compound & space group & case & experiment & method & remark & calculated band gap [eV] \\
\hline
BaClBr & P4/nmm & (100) surface, 4.9 Å film & - & DFT-PBE & - & 5.2 \\
ordered In$_{0.5}$Ga$_{0.5}$As & P3m1 & - & In0.5Ga0.5As (alloy, F-43m): band gap 0.72 eV (polycrystal, 300 K, direct, n = 5e16 to 2.5e18 cm-3, photoconductivity) & HSE03 & - & 0.3 \\
YCBr & C2/m & - & band gap 0 eV (a metal, no gap) & r2SCAN+rVV10 & - & 0.0 \\
NaSrPbLaTi$_{4}$O$_{12}$ & P-42m & - & - & DFT-HSE06 & - & 2.9 \\
hexagonal trisodium bismuthide(0001) surface & P6$_{3}$/mmc & 19.3 Å film & Na3Bi (6-layer polytype, P63/mmc): band gap 0.07 eV (film, 3 layers, 4.5 K, scanning tunnelling spectroscopy) & DFT-PBEsol & - & 0.0 \\
Hf$_{2}$TiC$_{3}$(001) surface & Immm & 9.6 Å film & - & DFT-PBE & - & 0.0 \\
trirutile cobalt(II) antimonate & - & - & optical gap 1.82 eV (powder, UV-visible spectroscopy) & DFT-PBEsol & - & 0.0 \\
ordered NiGe$_{0.5}$Si$_{0.5}$(100) surface & Pmn2$_{1}$ & 10.2 Å film & - & AM05 & - & 0.0 \\
zinc-blende germanium carbide & F-43m & - & - & WC & - & 1.5 \\
Sr2CaGa3Ge3H3 & R3 & - & - & HSE06@PBE & - & 1.0 \\
Ti6CN5 & C2/m & (010) surface, 4.5 Å film & - & DFT-PBE & - & 0.0 \\
ordered Hf$_{0.75}$Ti$_{0.25}$O$_{2}$ & I-42m & - & - & AM05 & - & 3.4 \\
In5GaAs2P4 & P1 & - & - & HSE06+D3(BJ) & - & 1.3 \\
Pt3Se4S2 & - & sheet & - & GFN1-xTB (tight binding) & - & 1.2 \\
K4MnZnTe4 & I222 & - & - & mBJ & - & 2.3 \\
Rh$_{2}$Al$_{9}$(001) surface & P2$_{1}$/c & 4.3 Å film & - & DFT (LDA) & - & 0.0 \\
PtPdSe$_{4}$(010) surface & P2$_{1}$/c & 8.9 Å film & - & HSE06@PBE & - & 0.9 \\
MgCd$_{2}$SeTe$_{2}$ & Cm & - & - & HSE06@PBE & - & 1.8 \\
3C-carborundum & - & - & band gap 2.3 eV & GFN1-xTB (tight binding) & - & 1.9 \\
Li$_{3}$Cl$_{2}$I & I4/mmm & - & - & PBE0 & - & 6.4 \\
HfZrS4 & C2/m & - & - & PBE0@PBE & - & 2.3 \\
chalcopyrite silver gallium ditelluride(110) surface & - & 8.9 Å film & bulk AgGaTe2 (chalcopyrite, I-42d): band gap 1.32 eV (direct) & DFT-PBEsol & - & 1.2 \\
aluminium monoselenide (AlSe) & C2/m & atomically thin sheet, 1 layer & - & PBE0@PBE & - & 3.0 \\
ScAlN2 & R3m & (11-20) surface, 9.7 Å film & - & HSEsol & - & 3.1 \\
GaAlO$_{3}$ & R3m & atomically thin sheet, 1 layer & GaAlO3 (alloy, R-3c): band gap 6.45 eV (film, XPS energy-loss onset) & MS2 & - & 1.8 \\
ordered Cd$_{0.5}$Zn$_{0.5}$Te & - & (11-20)-cut slab, about 9 Å thick ({110} on the underlying cubic axes) & - & HSE06@PBE & - & 2.4 \\
Sc$_{2}$GaN$_{3}$ & - & (10-10)-cut slab, about 8 Å thick ({211} on the underlying cubic axes), with Bi for the outermost Sc & - & DFT-PBEsol & doubtful: the gap is so narrow that the bands may be crossed or inverted & 0.1 \\
ZrTaC$_{2}$(110) surface & P4/mmm & 9.1 Å film & - & DFT-PBEsol & - & 0.0 \\
ordered PbS$_{0.5}$Se$_{0.5}$(100) surface & P4/nmm & 8.6 Å film & bulk PbS0.5Se0.5 (alloy, Fm-3m): band gap 0.33 eV (300 K) & DFT-r2SCAN & - & 1.4 \\
alpha-calcium dihydride & - & - & - & HSE06@PBE & - & 4.2 \\
B3 beryllium telluride & - & - & band gap 2.8 eV (zinc blende, 300 K, indirect, optical reflection) & DFT-PBE & - & 2.0 \\
Ga$_{2}$BAs$_{3}$(11-20) surface & P3m1 & 5.8 Å film & - & DFT-HSE06 & - & 0.7 \\